Calculated properties

1. zinc-blende SiGe (F-43m): SevenNet-l3i5 (machine-learned potential) (remark: without LO-TO splitting) highest zone-center phonon 337 cm⁻¹; vs measured: Si0.5Ge0.5 (diamond-type random alloy, Fd-3m): highest zone-centre phonon 490 cm⁻¹ (film, 300 K, Raman scattering)
2. K₂CdCl₂Br₂ (I4/mmm), on the lattice of Rb2CdCl2Br2: DFT (r2SCAN) lowest optical phonon at the zone centre (negative if imaginary) 36.34 cm⁻¹, mean electronic relative permittivity 2.749, long-wavelength refractive index (mean over directions) 1.658, birefringence (extraordinary less ordinary index) 0.009
3. HfSn₄S₆Se₄ (P3m1), +0.75% biaxial strain in the (0001) plane: rVV10 lowest optical phonon at the zone centre (negative if imaginary) 13.62 cm⁻¹
4. RbLuO₂ (P6₃/mmc): PBEsol+D3(BJ) theoretical band gap 3.3 eV
5. Al₄GaP₃Se₃ (Pmm2): DFT (LDA) electron effective mass 0.39 electron masses
6. AgAuIn₂ (P4/mmm), at 10 GPa: hybrid DFT (HSE06) (remark: without LO-TO splitting) highest zone-center phonon 205 cm⁻¹
7. GaAlN₂ (I4̄2d), -1.5% biaxial strain in the (001) plane: DFT (r2SCAN) strain normal to the (001) plane 1.549 %
8. Zr₂Ti₄CuAgN₂ (I4/mmm): DFT-PBEsol density of states within about 0.4 eV of the Fermi level 0.782 states/eV per atom, shear modulus (Hill average) 90.35 GPa, Young's modulus (Hill average) 230.8 GPa, highest zone-centre vibration of the computed cell 661.3 cm⁻¹, Poisson's ratio (Hill average) 0.277, longitudinal speed of sound in a polycrystal 6.723 km/s